Al2AsSb [P-4m2]
functional: PBE+D3
remark: without LO-TO splitting
highest-frequency Γ mode without LO–TO splitting: 357 cm-1

trigonal Al3 Cu1 Ni1 [P-3m1, #164]
functional: EAM (force field)
remark: without LO-TO splitting
highest-frequency Γ mode without LO–TO splitting: 309 cm-1

zinc-blende CdTe [F-43m], +1% biaxial strain in the (110) plane
functional: Stillinger-Weber (force field)
remark: without LO-TO splitting
highest-frequency Γ mode without LO–TO splitting: 168 cm-1
expt.: unstrained CdTe (F-43m): highest zone-centre phonon 141 cm⁻¹ (Raman scattering)

thallium bromide, sheet
functional: PET-OMAD-S (machine-learned potential)
remark: without LO-TO splitting
highest-frequency Γ mode without LO–TO splitting: 107 cm-1

Ge5Si [Imm2], +0.75% biaxial strain in the (001) plane
functional: DFT-LDA
remark: without LO-TO splitting
highest-frequency Γ mode without LO–TO splitting: 391 cm-1

hexagonal Ag1 Li2 [P6/mmm, #191], lattice fixed to that of Li₂Pd
functional: DFT (PBEsol)
remark: without LO-TO splitting
highest-frequency Γ mode without LO–TO splitting: 483 cm-1

monoclinic As4 Ca1 Mg1 Zn4 [P2/m, #10], under biaxial strain of -3.6% in the (001) plane
functional: PET-OMAD-S (machine-learned potential)
remark: without LO-TO splitting
highest-frequency Γ mode without LO–TO splitting: 253 cm-1

tetragonal Hg2 Pt1 [P4/mmm, #123], uniaxial [110] strain of +1.5%
functional: r2SCAN meta-GGA
remark: without LO-TO splitting
highest-frequency Γ mode without LO–TO splitting: 159 cm-1

tetragonal Al1 Co1 Ru1 Ta1 [P4mm, #99], at 2 gigapascals
functional: MACE-MPA-0 (machine-learned potential)
remark: without LO-TO splitting
highest-frequency Γ mode without LO–TO splitting: 345 cm-1

tetragonal ordered Hf₀.₅Zr₀.₅O₂ [P-4m2, #115], +1.5% [001]/[110] shear strain
functional: MACE-MPA-0+D3(BJ) (machine-learned potential)
remark: without LO-TO splitting
highest-frequency Γ mode without LO–TO splitting: 642 cm-1

tetragonal Mn1 Ni9 Pt2 [P4/mmm, #123]
functional: PET-OMat-S (machine-learned potential)
remark: without LO-TO splitting
highest-frequency Γ mode without LO–TO splitting: 271 cm-1

trigonal Ba2 O9 Sr1 Ti3 [P3m1, #156]
functional: rigid-ion Morse (force field)
remark: doubtful; without LO-TO splitting
highest-frequency Γ mode without LO–TO splitting: 759 cm-1

trigonal ordered W₀.₅Mo₀.₅Se₁.₇₅Te₀.₂₅ [P3m1, #156]
functional: GFN1-xTB (tight binding)
remark: without LO-TO splitting
highest-frequency Γ mode without LO–TO splitting: 309 cm-1

anatase titanium dioxide, at 12 gigapascals
functional: DFT (PBE)
remark: without LO-TO splitting
highest-frequency Γ mode without LO–TO splitting: 645 cm-1
expt.: TiO2 (anatase, I41/amd) at ambient pressure: highest zone-centre phonon 639 cm⁻¹ (powder, Raman)

tetragonal Pb1 S2 Sn1 [P4/mmm, #123], +4.5% [110]/[001] shear strain
functional: r2SCAN meta-GGA
remark: without LO-TO splitting
highest-frequency Γ mode without LO–TO splitting: 132 cm-1

tetragonal Ni1 P4 Si3 [I-42m, #121]
functional: DFT (PBE)
remark: without LO-TO splitting
highest-frequency Γ mode without LO–TO splitting: 488 cm-1